First-principles data

| compound | symmetry | method | cell volume per atom [Å³ per atom] | experimental value |
|---|---|---|---|---|
| YGdH2O2 | P4/nmm, No. 129 | r2SCAN | 13 | - |
| RbBa2GaSe4 | Pnma | r2SCAN | 32 | - |
| ScNbMoC3 | P3m1 | PBEsol | 11 | - |
| LaTiPt6 | P4/mmm | r2SCAN | 17 | - |
| Ti7Be4PbSr6BaO26 | P1, No. 1 | r2SCAN | 12 | - |
| TiSiO4 | I41/a, No. 88 | r2SCAN+U | 9 | - |
| Al2Au2Y | P4/nmm, No. 129 | r2SCAN | 19 | - |
| MoCrBiO6 | Pna21, No. 33 | r2SCAN+U | 12 | - |
| Bi2CaO4 | Pbam, No. 55 | r2SCAN+rVV10 | 18 | - |
| Na3PO4 | Pmn21, No. 31 | r2SCAN | 14 | - |
| YMgPt2 | P4/mmm | r2SCAN | 18 | - |
| Hf7Be2O16 | Fm-3m, No. 225 | r2SCAN | 11 | - |
| ZnMgO2 | P4/nmm, No. 129 | r2SCAN | 10 | - |
| Nb3TaGa2O12 | Cmmm, No. 65 | r2SCAN | 11 | - |
| PtSrTeO6 | P312, No. 149 | r2SCAN | 14 | - |
| Cd3CuPd5 | I4mm, No. 107 | r2SCAN | 16 | - |
| In7BiSb2Te6 | C2, No. 5 | r2SCAN | 37 | - |
| Mo2Si2O7 | C2/m, No. 12 | r2SCANh | 12 | - |
| BeZr2Sc2Y2B11 | P-6m2, No. 187 | r2SCAN | 11 | - |
| BaSbO3 | R-3, No. 148 | r2SCAN | 15 | - |
| Cu2MgTe2 | P-3m1 | r2SCAN+rVV10 | 21 | - |
| AlAsO4 | I-4, No. 82 | r2SCAN | 16 | AlAsO4 (P3121): volume = 13.61 Å³/atom (173 K, diffraction) |
| Ga3Lu | P63/mmc, No. 194 | r2SCAN | 18 | Ga3Lu (Pm-3m): volume = 18.11 Å³/atom (diffraction) |
| AlLi8N | P3m1, No. 156 | r2SCAN | 18 | - |
| ZnSrOTe | R3m, No. 160 | rev-vdW-DF2 | 23 | - |
| Hf2CH2 | P-3m1, No. 164 | r2SCAN | 10 | - |
| LiGeS2 | R-3m, No. 166 | r2SCAN+rVV10 | 17 | - |
| Al2NdLaO6 | R32, No. 155 | r2SCAN | 11 | - |
| BeTc4MoSi2 | I4/mcm, No. 140 | r2SCAN | 13 | - |
| LiGe2Br5 | Imm2 | r2SCAN+rVV10 | 28 | - |
| Co2Ba3F12 | Pn-3m, No. 224 | r2SCAN+rVV10 | 15 | - |
| Zn4MgO5 | P21, No. 4 | r2SCAN | 12 | - |